DFT results

According to PBEsol, cubic perovskite SnPbO3 (Pm-3m) has a computed electronic band gap of 1.3 eV. As measured, SnPbO3 (Fd-3m) has a band gap of 2.8 eV (powder, UV-vis diffuse reflectance).
According to GW (G₀W₀@PBE), wurtzite InP (biaxial ε_∥ = +2%, (0001) plane) has a computed electronic band gap of 1.2 eV. When InP (P63mc) is measured, the band gap is 1.42 eV (nanostructure, 300 K, photoluminescence).
According to RPBE, Cs2HfI6 (Fm-3m) (+2% biaxial strain in the (110) plane) has a computed electronic band gap of 2.4 eV.
According to GW (G₀W₀@PBE), Al2ScGaO6 (R3) has a computed electronic band gap of 6.9 eV.
According to LDA, Al2PAs (R3m) (+0.5% uniaxial strain along [0001]) has a computed electronic band gap of 1.2 eV.
At the HSE06@PBE level, ordered WS0.5Se1.5 (Pmn21) (+3.6% shear deformation between [100] and [010]) (remark: doubtful: the k-points may have missed a band edge, or a crossing of bands) shows a computed electronic band gap of 1.4 eV.
According to HSE06@PBE, GaTlSe2 (I222) (+1% uniaxial deformation along [010]) has a computed electronic band gap of 0.9 eV. Measurements on unstrained GaTlSe2 (monoclinic, C2/c) find a band gap of 1.95 eV (indirect).
According to PBEsol, a sheet of ZrAsBr (+1% biaxial strain in its plane) has a computed electronic band gap of 1.7 eV.
At the HSE06@PBE level, alpha-SnPbF4 (P4/nmm) shows a computed electronic band gap of 4.1 eV. When SnPbF4 (fluorite, Fm-3m) is measured, the band gap is 3.5 eV (quenched to room temperature).
At the revTPSS level, NbZrPbCaO6 (P4mm) (pressurized to 5 GPa) shows a computed electronic band gap of 0.0 eV.
At the PBE level, Zr2TiSnS8 (C2/m) (+1.6% biaxial strain in the (100) plane) shows a computed electronic band gap of 0.0 eV.
At the GFN1-xTB (tight binding) level, ordered Sn0.25Si0.75C (P3m1) (biaxially strained by +3% in the (0001) plane, cell otherwise fixed) shows a computed electronic band gap of 2.2 eV.
According to PBEsol, Mo2RuSi6 (P-3m1) (pressurized to 3 GPa) has a computed electronic band gap of 0.0 eV.
At the PBE0@PBE level, beta-quartz SiO2 (+1% uniaxial deformation along [11-20]) shows a computed electronic band gap of 8.1 eV. In the lab, unstrained SiO2 (phase not stated) shows a band gap of 8.8 eV.
At the HSE06 level, ordered Ge0.875Si0.125 (Pmm2) (biaxial ε_∥ = -3%, (100) plane) (remark: doubtful: the step to a band edge, which was taken from another method's bands, may not hold here) shows a computed electronic band gap of 0.5 eV.
According to SCAN, Cd3Ta (Pm-3m) (biaxial ε_∥ = -1%, (001) plane) has a computed electronic band gap of 0.0 eV.
At the GW (G₀W₀@PBEsol) level, AlB3P4 (P-43m) (+0.5% uniaxial deformation along [111]) shows a computed electronic band gap of 1.5 eV.
At the PBEsol level, Cs2TeBr6 (Fm-3m) (lattice fixed to that of Cs2TeI6) shows a computed electronic band gap of 2.3 eV.
At the HSE06 level, Zr4S2Se3Te3 (P3m1) shows a computed electronic band gap of 0.0 eV.
According to HSE06@PBE, Na2GeO3 (Cmc21) (biaxially strained by +3% in the (001) plane, cell otherwise fixed) has a computed electronic band gap of 4.7 eV.
According to RPBE, Au3In3N2Sb2 (P4mm) has a computed electronic band gap of 0.0 eV.
According to r2SCAN, BiMn (P63/mmc) (biaxially strained by +2.4% in the (0001) plane, cell otherwise fixed) has a computed electronic band gap of 0.0 eV. When unstrained BiMn (low-temperature phase, NiAs type, P63/mmc) is measured, the band gap is 0 eV (metallic, no gap).
At the PBE level, an isolated sheet of BiSbS3 (ε_yy = +1.5%, other strain components zero, y in-plane and ⊥ shortest lattice vector) shows a computed electronic band gap of 0.7 eV.
According to PBEsol, shandite Sn2Co3S2 (biaxial ε_∥ = -0.5%, (0001) plane) has a computed electronic band gap of 0.0 eV. As measured, unstrained Sn2Co3S2 (R-3m) has a band gap of 0 eV (metallic, no gap).